| Compound | Symmetry | Case | Theory | Remark | Calculated least direct gap [eV] | observed |
|---|---|---|---|---|---|---|
| Li(H2SeO3)(HSeO3) (lithium trihydrogen selenite) | Pc | - | BLYP | it relaxed far from the starting structure | 4.27 | optical gap = 4.9 eV (single crystal, 298 K, approximate value, optical absorption edge) |
| bismutocolumbite (bismuth niobate) | - | - | HSEsol | - | 4.41 | BiNbO4 (P-1): band gap = 3.36 eV (powder, diffuse reflectance) |
| α-tin monosulfide | - | - | HSE06+D3 | - | 1.20 | smallest direct gap = 1.3 eV (orthorhombic, approximate) |
| cubic perovskite potassium manganese fluoride | Pm-3m | - | r2SCAN | - | 3.44 | - |
| RbCaF3 (rubidium calcium fluoride) | Pm-3m | - | HSEsol | - | 8.79 | band gap = 10.8 eV (perovskite, impurity luminescence excitation spectrum) |
| cristobalite-type BPO4 | I-4 | on the r2SCAN structure | an optimally tuned hybrid | - | 12.03 | - |
| rock-salt potassium chloride | Fm-3m | - | r2SCAN0 | - | 7.57 | band gap = 8.4 eV (rocksalt) |
| Cu2SnS3 | Cc | - | HSE06+D3 | - | 0.85 | - |
| KBO2 (potassium metaborate) | R-3c | - | B3LYP | - | 6.01 | - |
| rock-salt calcium oxide | - | - | rev-vdW-DF2 | - | 4.00 | smallest direct gap = 6.88 eV (NaCl structure, 2 K, at X) |
| FeSi-type osmium monosilicide | - | - | HSE06 | - | 1.19 | band gap = 0.34 eV (cubic FeSi type, 300 K) |
| Rb(H2SeO3)(HSeO3) | P212121 | on the r2SCAN structure | mTASK | - | 5.61 | optical gap = 4.84 eV (single crystal, 293 K, optical absorption edge) |